Calculated properties

Crystal & Symmetry & System & Functional & Result & measured \\
\hline
InN & F-43m & Sn substituting for In, 1 in 16 & GGA-PBE & a-axis length 5.039 angstrom; mean dopant-site bond length (CN = 4) 2.115 angstrom; lattice volume change on a per-atom basis 0.321 % & - \\
orthorhombic silver copper sulfide (AgCuS) & Pnma, #62 & P substituting for S ($\mathrm{P_{S}}$), x_P = 12.5% & GGA-PBEsol & a-axis length 7.961 angstrom; length of lattice vector b 3.865 angstrom; unit-cell edge length c 6.656 angstrom; mean dopant-site bond length (CN = 5) 2.330 angstrom; lattice volume change on a per-atom basis 0.519 % & - \\
rhombohedral ScInGa$_{2}$O$_{6}$ & R3, #146 & - & GGA-PBEsol & a-axis length 5.218 angstrom; unit-cell edge length c 13.91 angstrom & - \\
orthorhombic SnSi$_{2}$CGe$_{2}$ & Imm2, #44 & - & GGA-PBE & a-axis length 3.676 angstrom; length of lattice vector b 3.880 angstrom; unit-cell edge length c 16.64 angstrom; crystal density 4.646 g/cm³; average nearest-neighbor distance 2.256 angstrom; closest atom–atom distance 2.061 angstrom & - \\
rhombohedral thallium(I) oxide (Tl$_{2}$O) & R$\bar{3}$m, #166 & - & r2SCAN+D3(BJ) & a-axis length 3.521 angstrom; unit-cell edge length c 38.37 angstrom; crystal density 10.27 g/cm³; average nearest-neighbor distance 2.532 angstrom; average interlayer distance d 6.396 angstrom & a = 3.516, c = 37.67 Å (trigonal), density 10.36 g/cm³ (rhombohedral) \\
monoclinic HfTiN$_{2}$ & P2/m, #10 & - & GGA-PBEsol & a-axis length 5.340 angstrom; length of lattice vector b 3.094 angstrom; unit-cell edge length c 7.559 angstrom; crystal density 10.15 g/cm³; average nearest-neighbor distance 2.146 angstrom; lattice angle β of the conventional cell 90.22 degrees & - \\
CuOsO3 & R-3c & Au substituting for Cu, 1 in 8 & GGA-PBE & a-axis length 5.192 angstrom; unit-cell edge length c 13.76 angstrom; mean dopant-site bond length (CN = 3) 2.136 angstrom; lattice volume change on a per-atom basis 1.482 % & - \\
tetragonal Zr$_{3}$CN$_{2}$ & I4/mmm, #139 & - & r2SCAN meta-GGA & a-axis length 3.267 angstrom; unit-cell edge length c 13.95 angstrom & - \\
NbMoS4 & C2/m & - & PBE+D3(BJ) & a-axis length 24.37 angstrom; length of lattice vector b 3.232 angstrom; unit-cell edge length c 5.603 angstrom; crystal density 4.901 g/cm³; average nearest-neighbor distance 2.416 angstrom; lattice angle β of the conventional cell 103.1 degrees & - \\
cobalt (Co) & - & film, in (110) orientation,, with a thickness of about 9 Å & GGA-PBEsol & a-axis length 2.447 angstrom; length of lattice vector b 3.460 angstrom; average nearest-neighbor distance 2.357 angstrom; thickness between the outermost atoms 7.122 angstrom & - \\
orthorhombic MoReS$_{2}$Te$_{2}$ & Imm2, #44 & - & r2SCAN meta-GGA & a-axis length 7.036 angstrom; length of lattice vector b 7.364 angstrom; unit-cell edge length c 10.28 angstrom & - \\
Pt3SSe5 & P3m1 & - & rev-vdW-DF2 & a-axis length 3.750 angstrom; unit-cell edge length c 14.89 angstrom & - \\
tetragonal SrCu$_{2}$As$_{2}$ & I4/mmm, #139 & - & GGA-PBEsol & a-axis length 4.142 angstrom; unit-cell edge length c 10.78 angstrom & a = 4.272, c = 10.2 Å (ThCr2Si2-type tetragonal, 300 K, powder XRD) \\
orthorhombic EuPtAl$_{2}$Ga & Fmm2, #42 & - & GGA-PBEsol & a-axis length 5.944 angstrom; length of lattice vector b 5.947 angstrom; unit-cell edge length c 10.86 angstrom; crystal density 8.143 g/cm³; average nearest-neighbor distance 2.616 angstrom; average distance between Ga and its 4 nearest neighbours 2.615 angstrom & - \\
HfZrNbN3 & C2 & Sc substituting for Zr, 1 in 5 & GGA-PBE & a-axis length 5.515 angstrom; length of lattice vector b 9.617 angstrom; unit-cell edge length c 3.194 angstrom; mean dopant-site bond length (CN = 6) 2.242 angstrom; lattice volume change on a per-atom basis -0.531 % & - \\
trigonal Cd$_{6}$Se$_{5}$Te & P3m1, #156 & - & r2SCAN meta-GGA & a-axis length 4.390 angstrom; unit-cell edge length c 21.49 angstrom & - \\
monoclinic Fe$_{4}$B$_{3}$ & C2/c, #15 & - & GGA-PBE & a-axis length 6.432 angstrom; length of lattice vector b 4.981 angstrom; unit-cell edge length c 7.623 angstrom; crystal density 7.098 g/cm³; average nearest-neighbor distance 1.967 angstrom; lattice angle β of the conventional cell 101.4 degrees & - \\
orthorhombic Mg$_{2}$PtO$_{4}$ & Imma, #74 & Ag substituting for Mg ($\mathrm{Ag_{Mg}}$) (4-fold site), on 1 of 8 sublattice sites & DFT-LDA & a-axis length 5.919 angstrom; length of lattice vector b 6.113 angstrom; unit-cell edge length c 8.538 angstrom; mean dopant-site bond length (CN = 4) 2.127 angstrom; lattice volume change on a per-atom basis 2.513 % & - \\
T2-V$_{5}$B$_{2}$Si & - & C substituting for B ($\mathrm{C_{B}}$), x_C = 12.5% & r2SCAN meta-GGA & a-axis length 5.742 angstrom; unit-cell edge length c 10.69 angstrom; average distance from the dopant site to its nearest neighbor 1.880 angstrom; lattice volume change on a per-atom basis -0.739 % & - \\
hexagonal TaNbC$_{2}$ & P$\bar{6}$m2, #187 & O substituting for C ($\mathrm{O_{C}}$) (next to 3 Nb and 2 Ta), on 1 of 16 sublattice sites & GGA-PBE & a-axis length 3.707 angstrom; unit-cell edge length c 4.435 angstrom; mean dopant-site bond length (CN = 5) 2.224 angstrom; lattice volume change on a per-atom basis -0.026 % & - \\
hexagonal Mg$_{2}$Ni & P6$_{2}$22, #180 & - & GGA-PBEsol & a-axis length 5.144 angstrom; unit-cell edge length c 13.05 angstrom; crystal density 3.573 g/cm³; average nearest-neighbor distance 2.617 angstrom; average distance between Ni and its 10 nearest neighbours 2.629 angstrom & a = 5.216, c = 13.2 Å, density 3.43 g/cm³ (hexagonal, calculated from unit cell) \\
monoclinic Sn$_{2}$S$_{3}$Se & Cm, #8 & - & r2SCAN+D3(BJ) & a-axis length 24.95 angstrom; length of lattice vector b 3.704 angstrom; unit-cell edge length c 6.403 angstrom; crystal density 4.791 g/cm³; average nearest-neighbor distance 2.592 angstrom; lattice angle β of the conventional cell 104.8 degrees & - \\
beta-H$_{2}$CdO$_{2}$ & - & -1.6% biaxial strain in the (0001) plane, indexed on the ordered cell & PBE+D3(BJ) & a-axis length 3.496 angstrom; unit-cell edge length c 4.645 angstrom & unstrained H2CdO2 (CdI2 type, P-3m1): a = 3.48, c = 4.67 Å \\
CaF2-type nickel disilicide & - & Pt substituting for Ni ($\mathrm{Pt_{Ni}}$), on 1 of 8 sublattice sites & GGA-PBEsol & a-axis length 5.442 angstrom; mean dopant-site bond length (CN = 8) 2.446 angstrom; lattice volume change on a per-atom basis 2.875 % & - \\
hexagonal tin (Sn) & P6$_{3}$/mmc, #194 & - & GGA-PBEsol & a-axis length 4.618 angstrom; unit-cell edge length c 15.09 angstrom; crystal density 5.657 g/cm³; average nearest-neighbor distance 2.824 angstrom; minimum interatomic distance excluding H atoms 2.822 angstrom & Sn (β (white, body-centred tetragonal), I41/amd): density 7.29 g/cm³ \\
orthorhombic nickel germanide & - & - & DFT-LDA & a-axis length 5.272 angstrom; length of lattice vector b 3.408 angstrom; unit-cell edge length c 5.693 angstrom; crystal density 8.528 g/cm³; average nearest-neighbor distance 2.302 angstrom; closest atom–atom distance 2.302 angstrom & a = 5.381, b = 3.428, c = 5.811 Å (on the paper's own axes) \\
In2SeS & C2/m & - & PBE+D3(BJ) & a-axis length 11.88 angstrom; length of lattice vector b 4.056 angstrom; unit-cell edge length c 8.712 angstrom; crystal density 5.818 g/cm³; average nearest-neighbor distance 2.612 angstrom; lattice angle β of the conventional cell 112.1 degrees & - \\
Al3InO6 & R3 & - & r2SCAN meta-GGA & a-axis length 4.952 angstrom; unit-cell edge length c 13.31 angstrom & - \\
monoclinic Ag$_{3}$In$_{4}$Sb & Pm, #6 & Pb substituting for Ag ($\mathrm{Pb_{Ag}}$) (next to 1 Ag and 6 In), x_Pb = 8.33% & GGA-PBEsol & a-axis length 5.638 angstrom; length of lattice vector b 4.379 angstrom; unit-cell edge length c 7.627 angstrom; mean dopant-site bond length (CN = 7) 3.206 angstrom; lattice volume change on a per-atom basis 2.651 % & - \\
tetragonal ThTc$_{2}$Si$_{2}$ & I4/mmm, #139 & La substituting for Th ($\mathrm{La_{Th}}$), 1 in every 5, with +1.6% equibiaxial strain parallel to (001) in the ordered crystal's frame & GGA-PBEsol & a-axis length 4.259 angstrom; unit-cell edge length c 9.674 angstrom; mean dopant-site bond length (CN = 18) 3.288 angstrom; lattice volume change on a per-atom basis 0.408 % & - \\
In4P3As & R3m & under +1% of biaxial strain in the (0001) plane ({111} on the underlying cubic axes) & GGA-PBEsol & a-axis length 4.236 angstrom; unit-cell edge length c 40.73 angstrom & - \\
trigonal MgCd$_{3}$Zn$_{2}$O$_{6}$ & P3m1, #156 & In substituting for Zn ($\mathrm{In_{Zn}}$) (site 1 of 2), on 1 of 6 sublattice sites & r2SCAN meta-GGA & a-axis length 3.419 angstrom; unit-cell edge length c 16.96 angstrom; mean dopant-site bond length (CN = 4) 2.105 angstrom; lattice volume change on a per-atom basis 1.750 % & - \\